Calculated properties

MACE-MPA-0 (machine-learned potential) predicts that monoclinic RbKMoCl4Br2 (C2, No. 5) has a volume of 31.8 A^3/atom.
PET-OMAD-S (machine-learned potential) predicts that trigonal In3Ga4BP8 (P3m1, No. 156) has a volume of 20.9 A^3/atom.
r²SCAN+rVV10 predicts that rhombohedral ScGe3BiTe6 (R3m, No. 160) (at 4 GPa) has a volume of 27.0 A^3/atom.
GGA-PBEsol gives hexagonal RuAl3 (P63/mmc, No. 194) (-2% biaxial strain in the (11-20) plane) a volume of 14.8 A^3/atom.
PET-OMAD-S (machine-learned potential) predicts that monoclinic ordered Rb1.5K0.5ZnPb (Pm, No. 6) has a volume of 38.9 A^3/atom.
GGA-PBEsol gives tetragonal HfPd9Ga2 (P4/mmm, No. 123) a volume of 14.8 A^3/atom.
SevenNet-0 (machine-learned potential) gives Cr2Al9 (P21/c) a volume of 15.4 A^3/atom.
WC gives cubic copper (Cu) (Fm-3m, No. 225) a volume of 11.3 A^3/atom. Experiment gives it a volume of 11.58 Å³/atom (diffraction).
HSE gives rhombohedral USn (R-3m, No. 166) (+1.6% uniaxial strain along [0001]) (remark: doubtful: it relaxed to a cell whose proportions differ from the given one's by over 8%) a volume of 26.0 A^3/atom.
rev-vdW-DF2 predicts that monoclinic HfNbPt2S8 (P2/m, No. 10) has a volume of 19.9 A^3/atom.
r²SCAN predicts that rhombohedral tetraindium triselenide (In4Se3) (R-3m, No. 166) has a volume of 26.3 A^3/atom.
HSE gives Li2HfZr3N6 (Cm) (at 6 GPa) a volume of 11.2 A^3/atom.
r²SCAN gives rhombohedral ordered PbSi1.5Ge1.5C (R3m, No. 160) a volume of 20.0 A^3/atom.
PET-OMat-S+D3(BJ) (machine-learned potential) predicts that C8H2Cl4O4 (C2/m) (at 3 GPa) has a volume of 12.3 A^3/atom.
r²SCAN gives cubic perovskite BaNbO3 (Pm-3m, No. 221) a volume of 13.8 A^3/atom. In the lab, it shows a volume of 13.18 Å³/atom (diffraction).
PET-OMAD-S (machine-learned potential) predicts that monoclinic K2SnSeTe (P21/m, No. 11) (+1.5% uniaxial strain along [010]) has a volume of 38.6 A^3/atom.